DFT results

Within DFT-PBEsol, Ta4SiC2 (Cmcm) is found to have an atomic volume of 13.2 A^3/atom. When CuAlO(AsO4) (P21/c) is measured, the volume is 12.97 Å³/atom (diffraction). CuAlO(AsO4) (P21/c) was studied in DFT-r2SCAN, where its atomic volume equals 13.0 A^3/atom.